{"formula": "monoclinic CoSbS", "sg": "P2₁/c, No. 14", "xc": "DFT-r2SCAN", "average Sb-site bond length (4 nearest neighbors) [Å]": 2.520}
{"formula": "monoclinic VIn₂F₆", "sg": "C2/m, No. 12", "xc": "DFT-PBEsol", "density ρ [g/cc]": 4.485, "average distance from each atom to its closest neighbor [Å]": 1.991, "unit cell dimension a [Å]": 6.600, "b lattice parameter [Å]": 7.412, "lattice parameter c [Å]": 6.433, "lattice angle β of the conventional cell [deg]": 111.8}
{"formula": "tetragonal BiCa₃ClBr₂", "sg": "P4/mmm, No. 123", "xc": "optB88-vdW", "ΔH_f [eV atom⁻¹]": -2.02}
{"formula": "tetragonal CuRbC₂", "sg": "P4/mmm, No. 123", "xc": "HSE06+BSE", "binding energy E_bind of the lowest momentum-direct exciton [eV]": 1.085, "E_opt (first bright exciton) [eV]": 2.371, "strong-absorption onset (α = 10 μm⁻¹) [eV]": 2.192}
{"formula": "rhombohedral Co₆Mo₇", "sg": "R-3m, No. 166", "xc": "DFT-PBEsol", "atomic volume [Å³/atom]": 12.7}
{"formula": "HfPt2SSe5", "sg": "P3m1", "xc": "DFT-r2SCAN", "remark": "doubtful: it includes the strain energy of another functional's geometry", "ΔH_f [eV atom⁻¹]": -0.81}
{"formula": "InB3N2P2", "sg": "Pmm2", "xc": "rev-vdW-DF2", "atomic volume [Å³/atom]": 14.1}
{"formula": "tetragonal Ni₅Pt₄", "sg": "I4/mmm, No. 139", "case": "ε_biax = -0.8% in the (001) plane", "xc": "BEEF-vdW", "electronic density of states near the Fermi level (within about 0.2 eV) [states/eV per atom]": 1.540, "spin polarization near E_F [%]": -55.22, "maximum spin magnetic moment on a single atom [μ_B]": 0.732}
{"formula": "orthorhombic CH₂ClI", "sg": "Pna2₁, No. 33", "xc": "r²SCAN+rVV10", "remark": "doubtful: it relaxed to a cell whose proportions differ from the given one's by over 8%", "atomic volume [Å³/atom]": 19.3, "observed": "volume 20.71 Å³/atom (180 K, diffraction)"}
{"formula": "monoclinic AlMgCuSe₃", "sg": "Cm, No. 8", "xc": "AM05", "remark": "doubtful", "hole effective mass (harmonic mean over directions) [m_e]": 0.886}
{"formula": "tetragonal CuAgTa", "sg": "P4/nmm, No. 129", "xc": "TM", "remark": "doubtful: it includes the strain energy of another functional's geometry", "ΔH_f [eV atom⁻¹]": 0.09}
{"formula": "Cu2SiTe4", "sg": "I-42m", "xc": "SOGGA", "ΔH_f [eV atom⁻¹]": 0.01}
{"formula": "CoRu2Ag", "sg": "P4/mmm", "xc": "DFT (LDA)", "remark": "doubtful", "net magnetization [μB per atom]": 0.17}
{"formula": "TaF5", "sg": "P4/n", "case": "on the lattice of VF5", "xc": "r²SCAN+D3(BJ)", "average distance from each atom to its closest neighbor [Å]": 1.875, "average Ta-site bond length (5 nearest neighbors) [Å]": 1.875}
{"formula": "kesterite SnZnCu₂Se₄", "case": "-3% axial strain along [100] at fixed cross-section", "xc": "PET-OMat-S (machine-learned potential)", "strain energy per atom [meV atom⁻¹]": 5.147, "uniaxial stress σ (positive in tension) [GPa]": -2.327}
{"formula": "tetragonal Cu₂Ni₅Ti", "sg": "I4/mmm, No. 139", "case": "ε_biax = -0.8% in the (001) plane", "xc": "GAM", "remark": "doubtful: the average over energy may be far from the value at the Fermi level itself, and can even change the other way", "electronic density of states near the Fermi level (within about 0.2 eV) [states/eV per atom]": 0.690}
{"formula": "monoclinic Ti₃Sr₂O₈", "sg": "C2/m, No. 12", "xc": "DFT-r2SCAN", "remark": "doubtful", "conduction-band effective mass [m_e]": 2.17}
{"formula": "triclinic C₄H₄O₂", "sg": "P-1, No. 2", "case": "pressure: 2 GPa", "xc": "HSE06+D3", "atomic volume [Å³/atom]": 9.0, "observed": "C4H4O2 (P-1) at ambient pressure: volume 10.54 Å³/atom (154 K, diffraction)"}
{"formula": "trigonal Nb₂TiPtS₈", "sg": "P3m1, No. 156", "case": "pressure: 3 GPa", "xc": "SG4", "calculated VBM–CBM gap [eV]": 0.00}
{"formula": "Cd8S6TeSe", "sg": "Pm", "xc": "LAK", "remark": "doubtful: it includes the strain energy of another functional's geometry", "ΔH_f [eV atom⁻¹]": -0.85}
{"formula": "monoclinic Nb₄Li₄SO₇", "sg": "Cm, No. 8", "case": "ε_biax = +1.5% in the (001) plane", "xc": "DFT-r2SCAN", "hole effective mass (harmonic mean over directions) [m_e]": 0.726, "strain energy per atom [meV atom⁻¹]": 4.114, "half-trace of the in-plane stress tensor (compression negative) [GPa]": 4.419}
{"formula": "orthorhombic GaV", "sg": "Cmcm, No. 63", "xc": "PET-MAD-S 1.6 (machine-learned potential)", "minimum optical phonon frequency ω_min at the Γ point (imaginary modes negative) [cm^-1]": 59.03}
{"formula": "rhombohedral CuIrMg₂O₆", "sg": "R3, No. 146", "xc": "DFT-r2SCAN", "calculated VBM–CBM gap [eV]": 0.00}
{"formula": "tetragonal Cu₅NiPt₄", "sg": "P4/mmm, No. 123", "case": "ε_biax = -1% in the (001) plane", "xc": "TM", "calculated VBM–CBM gap [eV]": 0.00}